According to GGA-PBE, orthorhombic ScB2C2 in Pbam has a calculated band gap of 0.00 eV. According to HSE, rhombohedral AgCoCl3 in R-3c has a calculated band gap of 3.80 eV. At the GGA-PBE level, monoclinic La2AlRhS6 in P21/c shows a calculated band gap of 0.66 eV. According to HSE, rhombohedral BeB6As3 in R-3 has a calculated band gap of 1.11 eV. At the HSE level, monoclinic TlSnSbSe3 in C2/m shows a calculated band gap of 0.68 eV. According to r2SCAN+U, monoclinic CoPO4·H2O in C2/c has a calculated band gap of 1.22 eV. At the r²SCAN level, orthorhombic MoRePt2 in Pmm2 shows a calculated band gap of 0.00 eV. At the r2SCAN+U+rVV10 level, inverse spinel Co2TiO4 in Imma shows a calculated band gap of 1.22 eV. In experiments on Ag2GeS3 (Cmc21), the optical gap is 2.04 eV (extrapolated as for an indirect gap, at an unstated temperature, by diffuse reflectance, on a polycrystalline sample). At the HSEsol level, Ag2GeS3 in Cmc21 shows a calculated band gap of 1.64 eV. According to r²SCAN, KIr4ZnP4 in I-4m2 has a calculated band gap of 0.00 eV. At the HSE level, orthorhombic Rb2GaAlH4 in Pmma shows a calculated band gap of 1.41 eV. Experiment gives Bi2O3 (phase not stated) a band gap of 2.8 eV (n-type). At the HSE level, Bi2O3 in Cmc21 shows a calculated band gap of 3.00 eV. At the HSEsol level, tetragonal MgCuAs in P4/nmm shows a calculated band gap of 0.23 eV. According to r2SCAN0, orthorhombic CsBeF3 in Ama2 has a calculated band gap of 9.89 eV. According to HSE, K2CdPb in Cmcm has a calculated band gap of 0.21 eV. According to HSE, trigonal CaCd2As2 in P-3m1 has a calculated band gap of 0.96 eV. According to HSE, CsLuTe2 in R-3m has a calculated band gap of 1.93 eV. At the HSEsol level, tetragonal InAlSb2 in I-42d shows a calculated band gap of 1.38 eV. At the HSE level, monoclinic Ca2YCuS4 in C2/m shows a calculated band gap of 1.83 eV. According to HSE, rhombohedral TlLuTe2 in R3m has a calculated band gap of 0.99 eV. According to GW (G0W0 from r2SCAN), cubic K3AlF6 in Fm-3m (start: r²SCAN) has a calculated band gap of 11.52 eV. At the HSEsol level, Sr3Bi2Si3O12 in P-3 shows a calculated band gap of 4.41 eV. At the GGA-PBE level, trigonal Si5C2N4 in P31m shows a calculated band gap of 3.80 eV. According to r²SCAN, trigonal CaPb2F6 in P-3 has a calculated band gap of 5.11 eV.